{"formula": "orthorhombic CaBi₂", "sg": "#63", "xc": "DFT-PBEsol", "lattice constant a [Å]": 4.722, "lattice constant b [Å]": 16.84, "lattice constant c [Å]": 4.508, "density [g/cm³]": 8.489, "mean distance to the nearest neighbour [Å]": 3.252, "mean distance from Bi to its 12 nearest neighbours [Å]": 3.525, "experimental value": "a = 4.696, b = 17.081, c = 4.611 Å (orthorhombic ZrSi2 type, 300 K, powder XRD, on the paper's own axes)"}
{"formula": "trigonal CdPbHg₂Se₄", "sg": "#156", "case": "(1,1) superlattice", "xc": "DFT-PBEsol", "remark": "doubtful: the gap is so narrow that the bands may be inverted", "hole mass (harmonic mean over directions) [m_e]": 0.184}
{"formula": "SnS₂", "case": "sheet", "xc": "DFT (LDA)", "calculated smallest direct gap [eV]": 1.778}
{"formula": "hexagonal MoB₂", "sg": "#194", "xc": "DFT-PBEsol", "volume [Å³/atom]": 9.0, "experimental value": "MoB2 (P6/mmm): volume = 8.27 Å³/atom (diffraction)"}